Mg2Rh5B2Ge (P4/mbm): calculated and measured properties

Lattice constant a: expt.: 9.317 Å (diffraction) | calculated: r2SCAN 9.332 Å
Volume: expt.: 12.61 Å³/atom (diffraction) | calculated: r2SCAN 12.67 Å³/atom; PBE 12.94 Å³/atom
Lattice constant c: expt.: 2.906 Å (diffraction) | calculated: r2SCAN 2.908 Å